DFT results

r2SCAN-L predicts that ZrPd3 [Pm-3m] has an E_f of -0.8 eV/atom. When ZrPd3 (P63/mmc) is measured, the formation enthalpy is -338 kJ/mol.
PBEsol gives BeHg2Te3 [P3m1] an E_f of -0.1 eV/atom.
HSE06 predicts that NaRbBi2S4 [C2] has an E_f of -0.7 eV/atom.
r2SCAN+D3(BJ) predicts that VZr2S6 [P-31m] has an E_f of -1.6 eV/atom.
HSE06 predicts that TiZrGe [Ima2] (remark: doubtful: it includes the strain energy of another functional's geometry) has an E_f of -0.7 eV/atom.
PBEsol gives FeRhAl2 [P4/mmm] an E_f of -0.7 eV/atom.
WC gives Al5N2SbP2 [Cm] an E_f of -0.7 eV/atom.
LDA predicts that Mg3HgTe4 [R3m] (remark: doubtful: it includes the strain energy of another functional's geometry) has an E_f of -0.6 eV/atom.
LDA predicts that In4AlSb5 [Imm2] (remark: doubtful: it includes the strain energy of another functional's geometry) has an E_f of -0.1 eV/atom.
PBEsol predicts that Sn7STe6 [R-3m] has an E_f of -0.3 eV/atom.
r2SCAN gives Ca4AuZn [P4/mmm] an E_f of -0.4 eV/atom.
HSE06 predicts that Ba2CuO2F2 [I4/mmm] has an E_f of -2.6 eV/atom.